cuprous fluoride (space group I4/mmm) / rVV10 / net moment 0.05 μB per atom
calcium silver zinc silicide CaAgZnSi2 (space group I-4m2) / hybrid DFT (HSE06) / bulk modulus 77 GPa
Cs4OBrI (space group I4mm) / r2SCAN+D3(BJ)-ATM / calculated band gap 1.21 eV
barium lanthanum tantalum oxide Ba2LaTaO6 (space group C2/m) / DFT-PBEsol / mean electronic relative permittivity 4.735 / long-wavelength refractive index (mean over directions) 2.176
Zn3SiGe2P6 (space group C2) / DFT (r2SCAN) (remark: without LO-TO splitting) / top optical phonon 472 cm⁻¹
K2GeMoN4 (space group I-4) / SOGGA / volume 16.4 Å³ per atom
Ga2Al2As3Sb (space group R3m) / HISS+SOC / calculated band gap 0.76 eV
lanthanum platinum antimonide LaPtSb (space group F-43m) / DFT-PBEsol / energy of formation -1.15 eV per atom
magnesium yttrium palladium silicide MgYPdSi2 (space group F222) / HISS / volume 17.7 Å³ per atom
InBr2I (space group P-1), pressure: 2 GPa / DFT (LDA) / volume 29.3 Å³ per atom
rubidium beryllium arsenide Rb4BeAs2 (space group R-3m) / GAM (remark: doubtful: it includes the strain energy of another functional's geometry) / energy of formation -0.10 eV per atom
Cd3ZnTe2S2 (space group Pmm2) / DFT-PBEsol / energy of formation -0.49 eV per atom
strontium platinum oxide Sr2PtO4 (space group Cmmm) / hybrid DFT (HSE06) / calculated smallest direct gap 2.830 eV / hole mass (harmonic mean over directions) 1.420 m_e
Ti3AuN (space group Pm-3m), +2% biaxial strain in the (001) plane / MS1 / volume 14.3 Å³ per atom
silver copper indium telluride AgCuIn2Te4 (space group I-42m), under biaxial strain of +2% in the (001) plane / B3LYP / calculated smallest direct gap 0.785 eV
InGaAlP3 (space group Cc) / PBE0 / calculated band gap 2.99 eV
gallium aluminum phosphide GaAlP2 (space group P-4m2), under biaxial strain of +1% in the (001) plane / DFT-PBEsol / lowest optical phonon at the zone centre (negative if imaginary) 119.0 cm⁻¹ / mean lattice thermal conductivity at 300 K 44.55 W/(m K) / lattice thermal conductivity across the c axis at 300 K 47.75 W/(m K) / lattice thermal conductivity along the c axis at 300 K 38.13 W/(m K) / mean lattice thermal conductivity at 300 K with a single isotope of each element 45.60 W/(m K)
indium tin fluoride InSnF5 (space group Immm) / DFT-PBEsol / bulk modulus 29 GPa
CClF3 (space group Cmc21), at 4 GPa / BLYP+D3(BJ) (remark: without LO-TO splitting) / top optical phonon 1083 cm⁻¹
Sr2Ca2Ru4SiGe3 (space group I4mm) / PET-OMAD-S (machine-learned potential) / transverse speed of sound in a polycrystal 2.493 km/s / elastic Debye temperature 297.1 K
HfZrS3Te (space group Cm), under biaxial strain of +1.5% in the (100) plane / rVV10 / energy relative to the unstrained cell 4.157 meV/atom / mean in-plane stress, positive in tension 1.756 GPa
GaAl3AsSb3 (space group R3m), [1-100] axis strained uniaxially by -1.5% / PBEsol0 / calculated smallest direct gap 1.445 eV
indium niobate (space group Pnc2) / PET-MAD-S 1.6 (machine-learned potential) / volume 12.1 Å³ per atom [observed: InNbO4 (P2/c): volume = 11.96 Å³/atom (diffraction)]
aluminum germanide Al2Ge (space group P63/mmc) / rev-vdW-DF2 / volume 23.1 Å³ per atom